Compound  Space group  System  Functional  Result  experimental value
GeIn4STe6  P-3m1  at the lattice parameters of GeSc4STe6  r2SCAN+rVV10  density of states N(E) averaged over approximately E_F ± 0.4 eV 0.275 states/eV per atom  -
GeSi5C5Sn  P3m1  under 10 GPa pressure  rMS-RPBEl  density of states N(E) averaged over approximately E_F ± 0.4 eV 0.116 states/eV per atom  -
Ca2Y6Ga3Si  I4mm  -  DFT-HSE06  density of states N(E) averaged over approximately E_F ± 0.4 eV 0.625 states/eV per atom  -
BaTaO3  Pm-3m  -  TPSS  density of states N(E) averaged over approximately E_F ± 0.4 eV 0.234 states/eV per atom  -
CoNiZr4  I422  -  WC  density of states N(E) averaged over approximately E_F ± 0.4 eV 1.220 states/eV per atom  -
Ni3Ag  C2/m  -  DFT (LDA)  density of states N(E) averaged over approximately E_F ± 0.4 eV 1.398 states/eV per atom; spin polarisation in the vicinity of the Fermi level -60.49 %; largest local magnetic moment (spin contribution) 0.651 Bohr magnetons  -
Ge3Sb2Se2Te4  R3m  -  LDA+SOC  density of states N(E) averaged over approximately E_F ± 0.4 eV 0.222 states/eV per atom  -
RuLaGe  P4/nmm  -  DFT-HSE06  density of states N(E) averaged over approximately E_F ± 0.4 eV 0.580 states/eV per atom  -
Cu2GeSeTe2  Cmc21  -  DFT (LDA)  density of states N(E) averaged over approximately E_F ± 0.4 eV 0.311 states/eV per atom  -
Al3Cu6MoTa2  Cmmm  -  DFT-HSE06  density of states N(E) averaged over approximately E_F ± 0.4 eV 0.309 states/eV per atom; excess enthalpy over a mechanical mixture of P4/mmm TaCu2Al and P4/mmm MoCu2Al -26.64 meV per atom  -
GaY2P  C2/m  -  N12  density of states N(E) averaged over approximately E_F ± 0.4 eV 0.470 states/eV per atom  -
Fe3Ge  Pm-3n  -  DFT-HSE06  density of states N(E) averaged over approximately E_F ± 0.4 eV 0.275 states/eV per atom; spin polarisation in the vicinity of the Fermi level -43.04 %; largest local magnetic moment (spin contribution) 3.032 Bohr magnetons  Fe3Ge (Pm-3m): ordered moment = 2.2 μB (for Fe, by magnetisation measurements)